Calculated properties

polar orthorhombic ZrO₂, uniaxially strained by +1.2% along [001] by DFT (PBEsol) -> a-axis length 5.245 Å, b lattice parameter 5.038 Å, lattice constant c 5.134 Å, mass density 6.032 g cm⁻³, average nearest-neighbor distance 2.069 Å, min. O–1NN distance 2.037 Å; vs experimental value: ZrO2 (Pca21): a = 5.26, b = 5.068, c = 5.077 Å (diffraction, on the paper's own axes); unstrained ZrO2 (phase not stated): density = 6 g/cm³ (ceramic)